Calculated properties

HSE06@PBE run on orthorhombic ordered AlP0.2As0.8 [Imm2], (100) surface plane, 8.0 Å slab finished: calculated smallest direct gap = 1.953 eV
PBE run on monoclinic ordered Ge0.8Si0.2 [C2/m], (001) surface plane, H-terminated 5.5 Å slab finished: calculated smallest direct gap = 2.033 eV; vs experimental value: Ge0.8Si0.2 (hexagonal (lonsdaleite, 2H) random alloy, P63/mmc): band gap 0.57 eV (nanostructure, 4 K, photoluminescence)